| compound | symmetry | system | observed | functional | remark | calculated lowest direct band-gap energy E_dir [eV] |
|---|---|---|---|---|---|---|
| Fr5Br2I3 | C2/m | (110) surface, 15.2 Å film | - | HSE12 | - | 4.534 |
| alpha-copper(I) tetrabromoaluminate(101) slab | - | t_film = 5.0 Å | bulk CuAlBr4 (P-42c): optical gap = 4.39 eV (powder, diffuse reflectance onset) | DFT-HSE06 | - | 4.510 |
| tetragonal AlInCu2S4(100) slab | I-42m | t_film = 8.1 Å | - | DFT-HSE06 | - | 1.602 |
| monoclinic gallium(II) sulfide (GaS) | C2/m | atomically thin sheet, 2-layer stack | bulk GaS (hexagonal, P63/mmc): smallest direct gap = 3.05 eV | DFT (LDA) | - | 2.030 |
| trigonal MgRbSbBr6(11-20) slab | P312 | t_film = 3.5 Å | - | HSEsol | doubtful: the cell's symmetry or starting geometry may have kept it from a lower structure | 2.841 |
| Tl2CdGeSe4 | I-42m | (001) surface, 10.0 Å film | bulk Tl2CdGeSe4 (tetragonal, I-42m): band gap = 1.71 eV | DFT-HSE06 | - | 0.503 |
| orthorhombic MgBaS2(001) slab | Pnma | t_film = 6.9 Å | - | DFT-HSE06 | - | 3.346 |
| tetragonal NbLaNaKO5(100) slab | P4/nmm | t_film = 11.5 Å | - | r²SCAN+rVV10 | - | 3.410 |
| monoclinic AlBa2SiP(010) slab | P21/m | t_film = 13.0 Å | - | DFT-HSE06 | - | 0.807 |
| Ruddlesden-Popper strontium orthotitanate | I4/mmm | - | - | DFT-r2SCAN | - | 2.591 |
| InAl4As2Sb3 | Cm | (010) surface, 4.3 Å film | - | HSE12 | - | 2.511 |
| orthorhombic ZnCdS2(010) slab | Pmc21 | t_film = 6.9 Å | - | DFT-HSE06 | - | 3.017 |